Simulation summary

Calculations on ordered Sc₀.₇₅In₀.₂₅N (P4̄3m) (+1% equibiaxial strain in (111)) with rev-vdW-DF2 yield a m_e* of 0.32 m₀.

Calculations on PbGeO4 (I41md) with DFT-PBE yield an enthalpy of formation of -1.1 eV per atom.

Calculations on Nb₃Mo₃Al₂ (Pmm2) with DFT-r2SCAN yield an atomic volume of 16 Å³ per atom.

Calculations on beta-GaSe (P63/mmc) (+2.4% biaxial strain in the (0001) plane) with PBE+D3(BJ) yield a calculated VBM–CBM gap of 0.3 eV. In the lab, unstrained GaSe (P63/mmc) shows a band gap of 1.94 eV (photoconductivity onset).

Calculations on ordered In₀.₅Al₁.₅O₃ (R3) with HSE06@PBE yield a calculated VBM–CBM gap of 5.2 eV.

With DFT (LDA), we obtain for GaAlP2 (P-4m2) an atomic volume of 20 Å³ per atom.

With DFT-PBE, we obtain for ordered PbS₀.₂₅Se₀.₂₅Te₀.₅ (P2/m) a Θ_D (elastic) of 189.0 K.

Calculations on NbTa₅IrPt (Pmm2) (+2% equibiaxial strain in (100)) with PET-MAD-S 1.6 (machine-learned potential) yield a strain energy of 14.20 meV/atom and an average in-plane normal stress (+ tensile, − compressive) of 6.510 GPa.

With vdW-DF, we obtain for 24R-SiC (R3m) (+3% (0001) biaxial strain, out-of-plane dimension fixed) a hole eff. mass (directional harmonic avg.) of 0.533 m₀. When unstrained SiC (phase not stated) is measured, the hole mass is 1 m_e.

Calculations on ordered CdS₀.₅Se₀.₅ (P4̄m2) with LAK yield an atomic volume of 28 Å³ per atom.

Calculations on tetragonal BaTiO₃ (+1.5% (100) biaxial strain, out-of-plane dimension fixed) with GW (G0W0@PBE) yield a calculated E_g^dir of 3.739 eV. In the lab, unstrained BaTiO3 (tetragonal, P4mm) shows a smallest direct gap of 3.05 eV (single crystal, 298 K, from k^2 extrapolation, optical absorption edge).

Calculations on alpha-NaOH (-1.5% uniaxial deformation along [100], cell otherwise fixed) with PET-OMAD-S (machine-learned potential) (remark: doubtful: it relaxed to a cell whose proportions differ from the given one's by over 8%) yield a strain energy of 0.527 meV/atom and a uniaxial stress (tension positive) of -1.271 GPa.

Calculations on LuNbO₄ (P2/c) with DFT-PBEsol yield an enthalpy of formation of -3.2 eV per atom.

Calculations on FeCoNi (Imm2) (uniaxial [100] strain of -1%) with DFT-PBEsol yield a unit-cell parameter a of 2.418 angstrom, a b-axis lattice constant of 3.538 angstrom, a c of 7.446 angstrom, a crystal density of 9.046 g cm⁻³, an average distance from each atom to its closest neighbor of 2.418 angstrom and a minimum first-shell distance around Co of 2.418 angstrom.

With DFT-PBEsol, we obtain for Ta₂WZrSi₄ (Pmm2) a density of states within about 0.2 eV of the Fermi energy of 0.418 states/eV per atom.

Calculations on ordered Mg₀.₂₅Zn₀.₇₅S (Pm) with HSE06@PBE yield a calculated E_g^dir of 3.530 eV. Experimentally, Mg0.25Zn0.75S (alloy, P63mc) has a band gap of 3.95 eV (film, 300 K, optical transmission).

Calculations on CdGa2GeN4 (I-4) with HSE06@PBE yield a calculated E_g^dir of 2.072 eV.

With DFT-PBEsol, we obtain for CeNi5 (P6/mmm) (at 12 GPa, started as Cccm) a density of states within about 0.4 eV of the Fermi energy of 1.180 states/eV per atom, a DOS spin polarization near E_F of -12.49 %, a largest on-site spin moment of 0.181 μB and a H − H(P6/mmm) of -0.010 meV/atom.

With DFT-r2SCAN, we obtain for ordered Mg₀.₅Zn₀.₅O (P3m1) (P3m1 ordered phase, 50% dissimilar pairs) a total energy minus that of the P3m1 configuration in which 17% of pairs are unlike of -3.770 meV/atom.

Calculations on Pt₃IrGe₂Si₂ (Pm) (+3% equibiaxial strain in (010)) with DFT-PBEsol yield a density of states within about 0.2 eV of the Fermi energy of 0.258 states/eV per atom, a strain energy of 17.31 meV/atom and an average in-plane normal stress (+ tensile, − compressive) of 5.957 GPa.

With HSE06@PBE, we obtain for ordered SnSe₁.₂₅S₀.₇₅ (Cm) (uniaxial [100] strain of -1%) a calculated E_g^dir of 1.067 eV.

With PET-OMAD-S (machine-learned potential), we obtain for K₃P (P6₃/mmc) (keeping the K₃As lattice) an elastic constant C44 of 4.27 GPa, a Poisson's ratio (Hill) of 0.323, a polycrystalline longitudinal sound velocity of 3.118 km s⁻¹, a shear sound speed (polycrystalline) of 1.594 km s⁻¹ and a Θ_D (elastic) of 160.3 K.

With rev-vdW-DF2, we obtain for CdSnS₂ (P4mm) an enthalpy of formation of -0.4 eV per atom.

With PBE0@PBE, we obtain for tetragonal GeS₂ (I4̄2d) a calculated VBM–CBM gap of 4.1 eV. Measurements on GeS2 (phase not stated) find a band gap of 3.4 eV.